{"formula": "ZrVPt4Ga2", "sg": "P-6m2", "case": "1 + 1 superlattice", "xc": "mBEEF", "remark": "doubtful: it includes the strain energy of another functional's geometry", "formation energy [eV per atom]": -0.89}
{"formula": "Co2V2Se3S3", "sg": "P-1", "case": "2 + 2 superlattice", "xc": "PBEsol", "formation energy [eV per atom]": -0.70}
{"formula": "L12 FePt3", "sg": "Pm-3m", "xc": "LDA", "remark": "not the ground state", "formation energy [eV per atom]": -0.14, "measured": "formation enthalpy -82.78 kJ/mol (high-temperature direct synthesis calorimetry)"}
{"formula": "CdAs2", "sg": "I4122", "xc": "OFR2", "formation energy [eV per atom]": -0.11, "measured": "formation enthalpy -23.4 kJ/mol, or -0.08084 eV/atom (emf of a molten-salt cell)"}
{"formula": "ordered Mg0.5Cd0.5Te", "sg": "P4/mmm", "xc": "r2SCAN", "formation energy [eV per atom]": -0.68}
{"formula": "WRh2Cu", "sg": "I4/mmm", "xc": "PET-OMat-S (machine-learned potential)", "formation energy [eV per atom]": -0.15}
{"formula": "Ti4Fe2IrRh", "sg": "P4/nmm", "case": "2 + 2 superlattice", "xc": "PBEsol", "formation energy [eV per atom]": -0.63}
{"formula": "ScPtPdZn", "sg": "I-4m2", "xc": "PBEsol", "formation energy [eV per atom]": -0.90}
{"formula": "MgLuAu2Zn2", "sg": "P-3m1", "xc": "r2SCAN", "formation energy [eV per atom]": -0.58}
{"formula": "ordered Hf0.5Ti0.5Nb2", "sg": "Amm2", "case": "1 + 1 superlattice", "xc": "PET-OMat-S (machine-learned potential)", "formation energy [eV per atom]": 0.06}
{"formula": "Sc4Hf2TlIn", "sg": "P4/mmm", "case": "2 + 2 superlattice", "xc": "HSE06", "formation energy [eV per atom]": -0.22}
{"formula": "TaSi2", "sg": "I4/mmm", "xc": "MACE-MPA-0 (machine-learned potential)", "formation energy [eV per atom]": -0.40, "measured": "TaSi2 (C40, P6222): formation enthalpy -28 kcal/mol, or -0.405 eV/atom"}
{"formula": "Ni3Sb", "sg": "P63/mmc", "xc": "RPA@r2SCAN", "formation energy [eV per atom]": -0.13, "measured": "Ni3Sb (δ, Pmmn): formation enthalpy -75.3 kJ/mol"}
{"formula": "CsMnBr3", "sg": "P63/mmc", "xc": "PET-OMat-S (machine-learned potential)", "remark": "not the ground state", "formation energy [eV per atom]": -1.40}
{"formula": "HfAuGa", "sg": "F-43m", "xc": "r2SCAN", "formation energy [eV per atom]": -0.59}
{"formula": "TaMoIrRh", "sg": "Pmmm", "xc": "r2SCAN+rVV10", "formation energy [eV per atom]": -0.44}
{"formula": "Co3Al", "sg": "Fm-3m", "xc": "PBEsol", "formation energy [eV per atom]": -0.21}
{"formula": "Nb4Te4SeS", "sg": "P2/m", "case": "2 + 2 superlattice", "xc": "GAM", "remark": "doubtful: it includes the strain energy of another functional's geometry", "formation energy [eV per atom]": -0.20}
{"formula": "YInAl2", "sg": "P4/mmm", "xc": "r2SCAN", "remark": "doubtful: it includes the strain energy of another functional's geometry", "formation energy [eV per atom]": -0.43}
{"formula": "SrCu3Si", "sg": "P4/nmm", "xc": "HSE06", "formation energy [eV per atom]": -0.20}
{"formula": "HfZrAg2Sn4", "sg": "P4mm", "xc": "TPSS", "remark": "doubtful: it includes the strain energy of another functional's geometry", "formation energy [eV per atom]": -0.31}
{"formula": "YSn", "sg": "Cmcm", "xc": "r2SCAN", "formation energy [eV per atom]": -0.87}
{"formula": "ZrScCu2Si2", "sg": "P21/m", "case": "1 + 1 superlattice", "xc": "vdW-DF-cx", "remark": "doubtful: it includes the strain energy of another functional's geometry", "formation energy [eV per atom]": -0.69}
{"formula": "BaInSnH", "sg": "P3m1", "xc": "r2SCAN+D3(BJ)", "remark": "doubtful: it includes the strain energy of another functional's geometry", "formation energy [eV per atom]": -0.61}